Simulation summary

| Formula | Symmetry | System | Theory | Calculated band gap [eV] | lab value |
|---|---|---|---|---|---|
| KFeO₃ | R3̄ | - | HSE | 2.43 | - |
| Al₃NbW₂Ag₂ | Pmm2 | pressure: 3 GPa | PBEsol+DMFT | 0.00 | - |
| Sr3Ca3Zn2 | Pmmm | - | WC | 0.00 | - |
| Sc4RuCu2Zn | R-3m | on the lattice of Sc4RuPd2Zn | HSE | 0.00 | - |
| Zr₂TaS₅Te | Cm | - | HSE06+D3(BJ) | 0.00 | - |
| Rb₂NaFeBr₆ | Immm | ↑↑↓ | r²SCAN | 1.14 | - |
| graphite (C) | P6₃/mmc | +4.5% shear, axes [112̄0] and [0001] | GFN1-xTB (tight binding) | 0.00 | unstrained C (graphite, P63/mmc): band gap = 0.0 eV (0 K) |
| La₃Mg₄Tb | P4/mmm | - | HSEsol | 0.00 | - |
| C₄Te₆ | P2₁/c | pressure: 8 GPa | SCAN+rVV10 | 0.00 | - |
| Lu₃NbO₇ | Pnma | - | DFT-LDA | 2.87 | Lu3NbO7 (alloy, Fm-3m): band gap = 3.8 eV (absorption edge in optical transmission) |
| 1T-TiSe₂ | P3̄m1 | [11̄00] axis strained by +1.5%, remaining dimensions unchanged | MS2 | 0.00 | unstrained TiSe2 (1T, normal state (1x1x1), P-3m1): band gap = 0.08 eV (300 K, ARPES) |
| PtPd5As | P4/mmm | - | HSE | 0.00 | - |
| β-SnSe | - | (001) biaxial strain, ε = -1.5% | M06-SX | 0.66 | unstrained SnSe (orthorhombic, Pnma): band gap = 0.9 eV |
| 1T-PdSe2 | P-3m1 | -1.2% uniaxial strain along [0001] | GGA-PBEsol | 0.00 | unstrained PdSe2 (layered pentagonal, Pbca): band gap = 0.5 eV (optical transmission and reflection) |
| VPt₅Ag₂ | I4/mmm | - | PBEsol+DMFT | 0.00 | - |
| MnPt4Cd3 | Pmmm | - | HSE | 0.00 | - |